formula	space group	case	theory	calculated energy band gap [eV]	observed
ZrTiSe2S2	P2/m	-	HSE06+D3(BJ)	0.75	-
SrMgIn₃	F222, orthorhombic	-	MS0	0.00	-
Sc₃Sb₂Te	-	(010) film, ~12 Å slab cut parallel to {110} of the cubic parent structure, with Bi occupying the outermost Sb sites	HSE03	0.00	-
(110)-oriented Hf₄CoAg surface	P4/mmm, tetragonal	6.7 Å thin film	HSE06 hybrid DFT	0.00	-
Ca2Pd5PtAl4	Cmmm	-	HSEsol	0.00	-
Bi₂Se₂Te	R3m, rhombohedral	sheet, 3-layer slab	r²SCAN+D3(BJ)	0.26	bulk Bi2Se2Te (alloy, R-3m): band gap = 0.25 eV (ARPES at 10-80 K)
(100)-oriented RuO₂ surface	C2/m, monoclinic	6.9 Å thin film	HSE06 hybrid DFT	0.00	bulk RuO2 (rutile, P42/mnm): band gap = 0 eV (metallic, no gap)
(110)-oriented Pt₄AgZn₅ surface	P4/mmm, tetragonal	8.0 Å thin film	r2SCAN meta-GGA	0.00	-
(11-20)-oriented LuBiO₃ surface	R3c, rhombohedral	5.9 Å thin film	BEEF-vdW	3.23	-
Hf3ZrFe4	P4/mmm	(110) surface, 4.4 Å film	PBEsol+DMFT	0.00	-
(110)-oriented Zr₂Ni₂GeSb surface	I-42d, tetragonal	6.3 Å thin film	PBEsol+DMFT	0.00	-
Ti₅CrRh₄	P4/mmm, tetragonal	-	HSE06 hybrid DFT	0.00	-
(110)-oriented MgHfNi₂Bi₂ surface	I-42d, tetragonal	4.4 Å thin film	HISS	0.57	-
SrMg5In6	-	(010) film, about 7 Å thick ({110} on the underlying tetragonal axes), with Al for the outermost In	DFT (PBEsol)	0.00	-
Sc₄CS₃	I4/mmm, tetragonal	-	LDA (VWN)	0.00	-
(110)-oriented Mg₃Zn₂Sn surface	P4/mmm, tetragonal	7.0 Å thin film	DFT-LDA	0.00	-
Pt3Ge	I4/mcm	-	HSE12s	0.00	-
CsBH4	F-43m	-	r²SCAN+D3(BJ)	6.06	-
(100)-oriented AgCd₂AlSe₄ surface	I-42m, tetragonal	9.0 Å thin film	HISS	2.28	-
(110)-oriented WMoGe₄ surface	P4/mmm, tetragonal	9.3 Å thin film	r2SCAN meta-GGA	0.00	-
BaSr3Ca4Sn4	Pm	-	HSE06 hybrid DFT	0.67	-
(100)-oriented Ti₄Ta₄W₃ surface	C2/m, monoclinic	14.4 Å thin film	HSE06 hybrid DFT	0.00	-
(001)-oriented Ti₂MoGe₂Si₄ surface	C222, orthorhombic	19.6 Å thin film	mBEEF	0.00	-
(110)-oriented Nb₂VW surface	Fm-3m, cubic	6.7 Å thin film	DFT (PBEsol)	0.00	-